DFT results

formula, space group, system, measured, theory, remark, cell volume per atom [Å³ per atom]
GaSnSb, P-3m1, [1-100] axis strained uniaxially by +3%, -, OFR2, -, 31.1
Cu3Ni, I4/mmm, -, -, WC, -, 11.0
HfZr2SiO8, I-42m, at 20 GPa, -, OFR2, -, 9.8
PdRh2, I4/mmm, -, -, PET-OMat-S (machine-learned potential), -, 14.5
Pb5Se4Te, C2/m, +1.5% uniaxial strain along [001], -, DFT (LDA), -, 28.1
FrCs2I3Cl6, C2/m, -, -, DFT (r2SCAN), -, 36.7
CaSnF6, C2/m, -, -, DFT (r2SCAN), -, 18.7
CuTaGe, I4/mmm, -, -, TM, doubtful: the cell isn't fully relaxed, 14.4
RbCaSbI6, P312, "(0001) biaxial strain, ε = +0.75%", -, r2SCAN+D4, -, 47.3
CuGe2Sb3, Cm, -, -, DFT (PBEsol), -, 27.4
Sr6SnPbNF, F-43m, -, -, DFT (LDA), -, 26.6
ordered CdS0.5Se0.5, I4_1/amd, "(001) biaxial strain, ε = +0.75%", -, DFT (PBEsol), -, 21.2
Na2Ga2SeTe3, C2, -, -, PBE0+SOC, -, 32.1
In4NSb3, P3m1, -, -, SG4, -, 29.3
K2AuBr4, P4/mmm, -, -, HSEsol, -, 33.3
AlPt, P4/mmm, -, -, DFT (PBEsol), -, 14.3
Na2InGaS4, I-4, -, -, MACE-MPA-0 (machine-learned potential), -, 25.5
Mg3ZnS2Se2, R3m, -, -, DFT (r2SCAN), -, 23.6
InGaAl2P4, I-4, -, -, DFT (LDA), -, 21.2
antimonselite (antimony selenide), -, [001] axis strained uniaxially by +2%, unstrained Sb2Se3 (Pnma): volume = 26.92 Å³/atom (diffraction), DFT (LDA), -, 25.8
Ge2Si3C2, R3m, at 4 GPa, -, r2SCAN+SOC, -, 14.5
BeAg2GeO4, I-4, -, -, MACE-MPA-0 (machine-learned potential), -, 12.3
Ni6Au3Zn2Cu, C2/m, -, -, hybrid DFT (HSE06), doubtful: the cell isn't fully relaxed, 13.7
Sc2CrN3, C2/m, -, -, PBE0, doubtful: the cell isn't fully relaxed, 10.5